First-principles data

Sn2TiO4 [#135], tantalum replacing tin (Ta_Sn), 1-in-8 replacement
functional: r2SCAN meta-GGA
unit-cell parameter c: 5.936 Å
⟨dNN⟩ (dopant site, 3-fold coordination): 1.874 Å
relative change in volume per atom: -3.557 %

rhombohedral Te4O9 [R-3, rhombohedral], gold substituting for tellurium (6-fold site), on 1 of 8 sublattice sites
functional: r²SCAN+D3(BJ)
unit-cell parameter c: 14.31 Å

K2PtBr4 [P4/mmm]
functional: DFT (PBEsol)
remark: doubtful
unit-cell parameter c: 4.338 Å
experiment: a = 7.35, c = 4.326 Å (cell quoted from ICSD 6063)

1T-PtS2 [P-3m1]
functional: r²SCAN+D3(BJ)
remark: doubtful: the k-mesh, or the interpolation on it, may be too coarse
unit-cell parameter c: 5.167 Å
experiment: a = 3.55, c = 5.03 Å (CdI2 type (C6))